compound	space group	case	method	remark	result	experiment
Si3 Y2	Fdd2	-	DFT-r2SCAN	-	crystallographic density Dx 4.485 g/cm^3; average distance from each atom to its closest neighbor 2.688 angstrom; lattice parameter a 9.504 angstrom; lattice constant b 14.56 angstrom; c-axis length 5.608 angstrom; mean distance between the yttrium site and the 9 closest atoms 3.037 angstrom	-
Ni3 Pd1 V2	Pmm2	-	DFT-PBEsol	-	volume per atom 11.8 A^3/atom	-
As1 Cs1 K1 Na1	P-3m1	-	DFT-PBEsol	doubtful	hole effective mass (harmonic mean over directions) 1.005 m0	-
Bi1 Pt1 Te1	Pmn2_1	keeping the PtSbTe lattice	HISS	-	calculated E_gap 0.00 eV	unstrained Bi1 Pt1 Te1 (pyrite type): band gap = 0 eV (a metal, no gap)
stannite copper manganese tin selenide	I-42m	-	optB88-vdW	-	N(E) within ~0.2 eV of EF 0.141 states/eV per atom; spin polarization around the Fermi energy 17.00 %; highest spin magnetic moment among all atomic sites 4.110 μB	-
Cu4 Si1	Im-3m	-	PET-MAD-S 1.6 (machine-learned potential)	-	bulk modulus 106 GPa	-
skippenite (Bi2Se2Te)	-	+1.5% (0001) biaxial strain	DFT (LDA)	without LO-TO splitting	maximum zone-center phonon frequency (no LO-TO splitting) 163 cm-1	unstrained Bi2Se2Te (rhombohedral tetradymite-type, R-3m): highest zone-centre phonon = 159 cm⁻¹ (300 K, polarised micro-Raman)
B3 In1 P4	P-4m2	-	DFT (LDA)	-	N(E) within ~0.2 eV of EF 0.074 states/eV per atom	-
Pb3 S5 Sn2	Immm	-	r2SCAN+rVV10	doubtful: the gap is so narrow that the bands may be crossed or inverted	calculated min. direct gap 0.099 eV	-
Al1 Ga1 N1 P1	Pmc2_1	-	mBJ	-	hole effective mass (harmonic mean over directions) 0.550 m0	-
Br5 Cl1 Cs2 Ru1	I4mm	-	vdW-DF2	-	formation energy from the elements -1.65 eV/atom	-
La1 Na1 O2	R-3m	-	DD-r2SCANH	-	calculated min. direct gap 4.505 eV	-
Ga2 In2 Se3 Te1	R3m	-	optB86b-vdW	doubtful: it includes the strain energy of another functional's geometry	formation energy from the elements -0.44 eV/atom	-
Al1 B2 N2 P1	I-4m2	at a pressure of 20 GPa	DFT-r2SCAN	-	lowest q = 0 optical phonon frequency ν_opt (minus sign if imaginary) 292.3 cm-1; Tr(κL)/3 at 300 K 159.3 W/m-K; lattice thermal conductivity κ⊥ (normal to c) at 300 K 175.3 W/m-K; average lattice thermal conductivity of the isotopically pure crystal at 300 K 166.2 W/m-K	-
monoclinic Cu2SiS3	Cc	+3.6% uniaxial strain along [001]	PET-MAD-S 1.6 (machine-learned potential)	-	volume per atom 17.7 A^3/atom	-
Nb1 V4 Zr1	F-43m	-	rVV10	-	N(E) within ~0.2 eV of EF 1.892 states/eV per atom	-
AlSbO4	P3121	-	DFT-HSE06	-	calculated E_gap 4.72 eV	-
magnesium orthovanadate	R-3m	-	DFT-HSE06	-	calculated min. direct gap 5.005 eV	Mg3V2O8 (Cmce): optical gap = 3.85 eV (fundamental absorption boundary, optical absorption)
Rb2NbMnF6	Fm-3m	-	SCAN+rVV10	doubtful	hole effective mass (harmonic mean over directions) 8.025 m0	-
C54 TiSi2	Fddd	+1.2% uniaxial strain along [001]	SCAN+rVV10	doubtful	strain-induced change in total energy 2.391 meV atom⁻¹	-
S2 Se4 Zr3	R3	-	HSE06+D3	-	volume per atom 25.1 A^3/atom	-
ZrVBr6	P-31m	at 3 GPa	DFT (LDA)	-	magnetic moment per atom 0.00 μB per atom	-
H6 Rb2 Si1	Fm-3m	keeping the Cs2SiH6 lattice	DFT-r2SCAN	-	average distance from each atom to its closest neighbor 1.936 angstrom; mean distance between the rubidium site and the 12 closest atoms 3.058 angstrom	-
scandium orthotantalate	P2_1/c	-	HSE12	-	calculated E_gap 4.59 eV	-
NiAgBi2	P-3m1	-	HSEsol	-	calculated E_gap 0.00 eV	-
Ca1 Cu1 F1 Te1	P4/nmm	-	PBEsol+SOC	-	volume per atom 18.2 A^3/atom	-
C1 N2 Ta2 V1	Cm	keeping the Ta2NbCN2 lattice	DFT (LDA)	-	N(E) within ~0.2 eV of EF 0.594 states/eV per atom	-
Cs1 Ge2 H6 Na1	Pm	-	BLYP	-	mean clamped-ion dielectric constant 3.191; isotropically averaged refractive index n(λ → ∞) 1.786	-
Au1 Ga1 In1 Ti1	Pmmm	-	DFT (LDA)	doubtful: it includes the strain energy of another functional's geometry	excess enthalpy over a mechanical mixture of P4/mmm TiAuIn2 and P4/mmm TiAuGa2 26.13 meV atom⁻¹	-
Au1 Zr1	P4/nmm	-	DFT-HSE06	-	calculated E_gap 0.00 eV	-
Ca1 Ir2 Zr2	I4/mmm	-	LAK	-	N(E) within ~0.2 eV of EF 0.701 states/eV per atom	-
Al9 Mo1 Nb2	Fmmm	-	DFT-PBEsol	-	volume per atom 15.4 A^3/atom	-